DFT results

With MACE-MPA-0+D3(BJ) (machine-learned potential), we obtain for AlBiBrS4Sb (Cm) (biaxially strained by -2.4% in the (001) plane) a volume of 23.0 Å³/atom. Measurements on unstrained AgAlSe2 (I-42d) find a volume of 23.83 Å³/atom (diffraction). Calculations on silver aluminium diselenide (AgAlSe2) (P-4m2) (biaxially strained by -1.5% in the (001) plane) with r2SCAN+SOC yield a volume of 24.2 Å³/atom. With GFN1-xTB (tight binding), we obtain for ordered GaP0.2As0.8 (I-4m2) a volume of 23.7 Å³/atom. Calculations on PtNi intermetallic (R-3m) with SevenNet-l3i5 (machine-learned potential) yield a volume of 13.5 Å³/atom. With vdW-DF2, we obtain for AsHf2SiTe2 (P-4m2) a volume of 26.1 Å³/atom. With HSE06, we obtain for TiPdNiGa intermetallic (F-43m) a volume of 13.8 Å³/atom. With PET-OMat-S+D3(BJ) (machine-learned potential), we obtain for Ag2S4SiZn (Pmn21) a volume of 20.4 Å³/atom. Calculations on the hafnium molybdenum germanide HfMoGe (Pnma) (biaxially strained by +3% in the (100) plane) with GGA-PBEsol yield a volume of 17.3 Å³/atom. As measured, unstrained PS3Sn (P21/c) has a volume of 22.66 Å³/atom (diffraction). With r2SCAN+rVV10, we obtain for PS3Sn (R-3) (uniaxial strain ∥ [11-20]: -3%) (remark: doubtful: the cells may differ in a second way, such as a distortion that only some of them made, so their differences needn't come from the stated change) a volume of 24.3 Å³/atom. Calculations on PdNiCuGa (I-4m2) with HSE12 yield a volume of 12.7 Å³/atom. With vdW-DF3-opt1, we obtain for ordered Sn0.5Ge0.5S0.5Te0.5 (Pmn21) a volume of 25.9 Å³/atom. With r²SCAN, we obtain for SrMgZnGa2 (I-4m2) (-0.75% biaxial strain in the (110) plane) a volume of 21.7 Å³/atom.